First-principles data

Formula & Symmetry & Theory & Remark & Result & experiment \\
\hline
YCo3OsB4 & Pc & r²SCAN & - & calculated electronic band gap 0.00 eV & - \\
alpha-CaAlF5 & C2/c & GGA-PBE & - & density 2.82 g/cm3; E$_{hull}$ (compound itself excluded from the hull) -10 meV/atom; cohesive energy E$_c$ 5.30 eV/atom & - \\
tetragonal KLaNiO$_3$ & P4/mmm, tetragonal & r2SCAN+U & the magnetic order is undecided & net magnetic moment μ 0.00 μ_B/atom & - \\
tetragonal TlTbTe$_4$ & P4/nbm, tetragonal & r²SCAN & - & relative mass taken up as O$_2$ in the first step 1.8 % & - \\
layered alpha-lithium aluminium oxide & - & r2SCAN+D4 & - & atomic volume 7.9 Å³/atom & LiAlO2 (P41212): volume 10.43 Å³/atom (345 K, diffraction) \\
tetragonal Ce$_2$Be$_{10}$C$_7$ & I4/mmm, tetragonal & GGA-PBE & - & atomic volume 8.5 Å³/atom & - \\
cubic Sr$_2$CaRuO$_6$ & Fm-3m, cubic & GGA-PBE & - & calculated electronic band gap 0.00 eV & - \\
trigonal CeIrPtB & P3$_2$12, trigonal & GGA-PBE & - & bulk modulus B$_0$ 164 GPa & - \\
Al$_{2}$Fe$_{3}$Ce & Cmmm, no. 65 & r²SCAN & - & enthalpy of formation -0.19 eV/atom & - \\
rhombohedral NiTcO$_3$ & R32, rhombohedral & r2SCAN+U & - & density 6.49 g/cm3 & - \\
monoclinic LaThTaO$_6$ & Cc, monoclinic & r²SCAN & - & enthalpy of formation -3.72 eV/atom & - \\
tetragonal RbV$_2$HTe$_2$ & P4/mmm, tetragonal & Slack's formula on r2SCAN's elastic constants & - & lattice thermal conductivity at 300 K from the Slack model 7.0 W/m·K & - \\
alpha-sodium azanide & Fddd, orthorhombic & r²SCAN & - & density 1.44 g/cm3; E$_{hull}$ (compound itself excluded from the hull) -84 meV/atom; cohesive energy E$_c$ 3.05 eV/atom & density 1.39 g/cm³ (298 K) \\
hexagonal ScFe$_3$Co$_2$ & P6/mmm, hexagonal & GGA-PBE & - & enthalpy of formation -0.10 eV/atom & - \\
NiTeO3·H2O & Cc & r2SCAN+U & - & density 4.39 g/cm3 & - \\
trigonal lutetium oxyselenide & P-3m1, trigonal & HSE06 & - & calculated lowest direct bandgap 3.08 eV; density 9.37 g/cm3; E$_{hull}$ (compound itself excluded from the hull) -66 meV/atom & - \\
Li4SrCa5 & R-3m & PBE+D3 & - & enthalpy of formation 0.03 eV/atom & - \\
tetragonal CsMnCrSe$_2$ & I-4m2, tetragonal & r²SCAN & - & enthalpy of formation -1.02 eV/atom & - \\
orthorhombic cobalt arsenide sulfide & Pca2$_1$, orthorhombic & HSE06 & - & calculated lowest direct bandgap 2.12 eV & - \\
orthorhombic BaAg$_2$ZrS$_4$ & I222, orthorhombic & r²SCAN & - & enthalpy of formation -1.33 eV/atom & - \\
BiOF & R-3m & GGA-PBE & - & atomic volume 16.1 Å³/atom & BiOF (P4/nmm): volume 14.66 Å³/atom (diffraction) \\
tetragonal BaSrAuBi & P4/nmm, tetragonal & r²SCAN & - & atomic volume 33.9 Å³/atom & - \\
tetragonal Ga$_2$TeSe$_4$ & I4/m, tetragonal & r²SCAN & - & enthalpy of formation -0.51 eV/atom & - \\
Heusler Ni2MnSb & Fm-3m & r²SCAN & - & atomic volume 13.7 Å³/atom & volume 13.50 Å³/atom (diffraction) \\
Cs2MgSiTe4 & I-42m & an optimally tuned hybrid with spin-orbit coupling & - & calculated electronic band gap 2.62 eV & - \\
rhombohedral cobalt(III) oxide hydroxide & R3m, rhombohedral & r2SCAN+rVV10 & - & density 5.02 g/cm3; E$_{hull}$ (compound itself excluded from the hull) -23 meV/atom; cohesive energy E$_c$ 4.55 eV/atom & CoO(OH) (R-3m): density 4.6 g/cm³ \\
RbNi(CN)2Br & I4/mmm & r²SCAN & - & density 3.19 g/cm3; E$_{hull}$ (compound itself excluded from the hull) 178 meV/atom; cohesive energy E$_c$ 4.90 eV/atom & - \\
tetragonal NdZnSbO & P4/nmm, tetragonal & GGA-PBE & 4f moments left out & net magnetic moment μ 0.00 μ_B/atom & - \\
orthorhombic lithium superoxide & - & r²SCAN & - & calculated electronic band gap 0.51 eV & - \\
triclinic HgVO$_3$ & P-1, triclinic & r2SCAN+rVV10 & - & atomic volume 13.7 Å³/atom & - \\
YCuP2 & P4/nmm & GGA-PBE & - & density 5.25 g/cm3; E$_{hull}$ (compound itself excluded from the hull) 13 meV/atom; cohesive energy E$_c$ 4.57 eV/atom; DOS(E$_F$) 0.23 per eV per atom & - \\
hexagonal Be$_3$NbN$_3$ & P-6m2, hexagonal & r²SCAN & - & enthalpy of formation -1.23 eV/atom & - \\